We ran PBEsol on SnPtSe4 (space group Imma) and found that its lowest Γ-point phonon frequency excluding acoustic modes (imaginary reported as negative) is 53.59 cm-1, its mean κ_lat (T = 300 K) is 7.909 W/mK and its orientation-averaged phonon thermal conductivity at room temperature for isotopically pure material is 8.095 W/mK.

We ran PET-OMAD-S (machine-learned potential) on BaN2 (barium pernitride) (space group I4/mmm, tetragonal) (remark: without LO-TO splitting) and found that its ω_max(Γ) is 1581 cm-1.

When RhPt5 (space group Cmmm, orthorhombic) (+3% biaxial strain in the (010) plane) is calculated with HSE06, the theoretical energy band gap is 0.00 eV.

When CsAg5Bi2 (space group P3m1, trigonal) is calculated with TASK, the mean density of states in a window of roughly ±0.2 eV centred on EF is 0.296 states/eV per atom.

As measured, BaNbO3 (Pm-3m) has a volume of 13.18 Å³/atom (diffraction). We ran PBEsol on cubic perovskite BaNbO3 (space group Pm-3m, cubic) and found that its V/N is 13.5 Å^3/atom.

We ran r2SCAN on TiWPtAl3 (space group Amm2) (-3% uniaxial strain along [010]) and found that its lattice parameter along the a axis is 4.238 Å, its b is 3.529 Å, its unit cell dimension c is 11.99 Å, its theoretical density is 9.406 g/cm3, its average nearest-neighbour interatomic distance is 2.616 Å and its minimum distance from W to its nearest neighbors is 2.600 Å.

When CsRb3Sr2Ca2As4 (space group Fmm2) (at 1 GPa) is calculated with r2SCAN0, the theoretical lowest direct bandgap is 2.970 eV.

We ran r2SCAN on CaLaPt2Zn2 (space group P-3m1, trigonal) (remark: doubtful) and found that its mean density of states in a window of roughly ±0.2 eV centred on EF is 0.530 states/eV per atom.

When CrRh2 (space group P63/mmc) is calculated with SCAN+rVV10, the theoretical energy band gap is 0.00 eV.

We ran r2SCAN on CsInCl2 (space group C2/c) (on the lattice of CsInBr2) and found that its average ε∞ is 2.884 and its zero-frequency electronic refractive index (directional average) is 1.698.

When CdSnZn2Te4 (space group I-4, tetragonal) is calculated with r2SCAN+D3(BJ)-ATM, the formation enthalpy is -0.34 eV/atom.

When ZrPtSn (space group F-43m, cubic) is calculated with PBE0, the theoretical lowest direct bandgap is 2.804 eV.